Calculated properties

r²SCAN run on monoclinic Ni3RhSb8 (space group P2/m, no. 10) finished: ΔHf = -0.26 eV per atom
r²SCAN run on α-LiAlO2 (space group R-3m) finished: calculated density = 3.43 g/cm3, energy relative to the most stable decomposition products = -86 meV per atom, cohesive energy Ec = 5.68 eV per atom [lab value: density 3.4 g/cm³ (α, theoretical density)]
Our DFT code (r²SCAN) run on 4H-SiC, doped with 10^18.7 cm⁻³ Ga, grown at 2000 °C with anion share 1 finished: log10 of the hole concentration in cm⁻³ = 17.81, log₁₀(compensating charge density/cm⁻³) = 13.13, supersaturation of the dopant = -0.856 eV
the study of doping limits (r²SCAN+rVV10, against HSE06's band edges) run on trigonal Se2TeZn3 (space group P3m1, no. 156) finished: E_pin(p-type) − E_VBM = -0.77 eV, n-type pinning energy below the CBM = -0.11 eV
r²SCAN run on trigonal CCl2LiSc2 (space group P-3m1, no. 164), face: (0 0 1) finished: surface energy weighted by Wulff facet area fractions = 0.70 J m-2, fraction of the Wulff shape covered by the predominant {hkl} family = 61 %, flatness of the equilibrium crystal habit = 1.77, elongation of the Wulff shape = 1, sphericity of the equilibrium crystal shape = 0.82, ΔEf (5 nm particle) = -1.504 eV per atom
r²SCAN run on tetragonal silicon(IV) sulfide (space group I-42d, no. 122), neutral Si vacancy (V_Si), Si-rich finished: ΔEf = 4.48 eV
r²SCAN+rVV10 run on tetragonal Br2F4Pb3 (space group I4/mmm, no. 139) finished: ΔHf = -2.12 eV per atom
r²SCAN+rVV10 run on tetragonal La2N5Th3 (space group I4/mmm, no. 139) finished: ΔHf = -1.74 eV per atom
PBE-D3 run on CH4 bound to the Ca atom in the MgO(001) surface finished: distance from the adsorption site = 3.01 Å, vacuum level shift = -0.22 eV
r²SCAN run on tetragonal Ba2IrP4Rh3(001) surface (space group P-4m2, no. 115), another cut finished: surface energy σ = 0.84 J m-2
r²SCAN+rVV10 run on orthorhombic Li2S3Si (space group Cmc2_1, no. 36) finished: calculated VBM–CBM gap = 3.43 eV
r²SCAN+rVV10 run on antifluorite dipotassium hexachloroplatinate (space group Fm-3m, no. 225) finished: calculated direct band gap = 1.95 eV
r²SCAN, with a core hole run on hexagonal NiPPr (space group P6_3/mmc, no. 194), element: Ni finished: mean Ni 2p3/2 BE (with core hole) = 852.45 eV, maximum Ni 2p3/2 BE difference between sites = 0.00 eV
r²SCAN run on RbNa2BaH5 (space group C2) finished: magnetic moment = 0.00 μB per atom
an estimate of Eu²⁺'s light (r²SCAN+U ΔSCF and a learned potential's force constants, scaled to measurement) run on monoclinic AlN3SiSr (space group Cc, no. 9) finished: estimated Eu²⁺ 5d–4f emission energy = 2.16 eV
r²SCAN run on CsZrNi2P2 (space group P-3m1) finished: calculated density = 5.69 g/cm3, energy relative to the most stable decomposition products = 85 meV per atom, cohesive energy Ec = 4.56 eV per atom, DOS at the Fermi level = 0.42 per eV per atom
r²SCAN run on rhombohedral La3Ni4 (space group R-3m, no. 166) finished: ΔHf = -0.25 eV per atom
PBE run on CsCl-type OsTi finished: magnetic moment = 0.00 μB per atom
VASP (PBEsol with hybrid band edges) run on Ga-doped Si with a doping level of 10^19.6 cm⁻³ and a growth temperature of 1200 °C finished: log10 of the hole concentration in cm⁻³ = 19.60, acceptor ionization energy = 0.0431 eV, supersaturation of the dopant = -0.240 eV
r²SCAN+rVV10 run on LaCuS2 (space group R-3m) finished: magnetic moment = 0.00 μB per atom
VASP (PBEsol with hybrid band edges) run on ZnTe:P (5% CdTe, [P] = 10^19.35 cm⁻³, growth temperature 1000 °C, anion share 0.2) (remark: in holes, at the solubility limit) finished: log10 of the doping limit per cubic centimeter = 19.33
r²SCAN run on rhombohedral ordered Na0.5Li0.5TaO3 (space group R3, no. 146) finished: energy gain upon hole self-trapping = 0.71 eV, position of the hole polaron level relative to the valence band edge = 2.01 eV
r²SCAN run on δ-yttrium(II) hydride (space group Fm-3m, no. 225) finished: average volume per atom = 11.7 A^3/atom [lab value: volume 11.71 Å³/atom (diffraction)]
a fit to the RPA's screening (on r²SCAN's bands) run on orthorhombic BeS2Zn (space group Pna2_1, no. 33) finished: screening parameter = 1.31 Å⁻¹